Simulation summary

- monoclinic La2AgAu [P2_1/m]: DFT-r2SCAN color coordinate L* 81, redness (a*) -1, color parameter b* 12, chroma in the CIE L*a*b* colour space 12
- orthorhombic Mn2GeO4 [Imma]: r2SCAN+U dE_g/dP -7.8 meV/GPa, theoretical volumetric deformation potential of the energy gap 1.23 eV, theoretical volume deformation potential of the minimum direct band gap 1.07 eV, logarithmic volume derivative of the magnetic moment 0.10, bulk modulus of elasticity 157 GPa; vs experimental value: Mn2GeO4 (olivine, Pnma): bulk modulus 123 GPa (powder, 300 K, high-pressure synchrotron x-ray diffraction)
- tetragonal Y4ScAl5 [P4/mmm]: DFT-r2SCAN elastic stiffness C11 87.3 GPa, elastic stiffness C12 56.6 GPa, elastic stiffness C13 60.9 GPa, elastic stiffness C33 84.1 GPa, elastic stiffness C44 73.5 GPa, elastic stiffness C66 75.2 GPa
- LaCu2GeSi [I4mm]: DFT-r2SCAN PDOS(E_F) of lanthanum 5d orbitals per eV per atom of La 0.39, PDOS(E_F) of lanthanum 4f orbitals per eV per atom of La 0.083, PDOS(E_F) of copper 3d orbitals per eV per atom of Cu 0.10, PDOS(E_F) of germanium 4s orbitals per eV per atom of Ge 0.023, PDOS(E_F) of germanium 4p orbitals per eV per atom of Ge 0.30, PDOS(E_F) of silicon 3p orbitals per eV per atom of Si 0.28